ThSn2 (Cmcm): theory against experiment

Volume. In the lab it is 27.79 Å³/atom (diffraction). Calculations give 28.6 Å³/atom with r2SCAN meta-GGA, 27.61 Å³/atom with the RPA on the volume (on r2SCAN's orbitals), 28.56 Å³/atom with DFT (PBE) and 28.17 Å³/atom with r2SCAN+rVV10.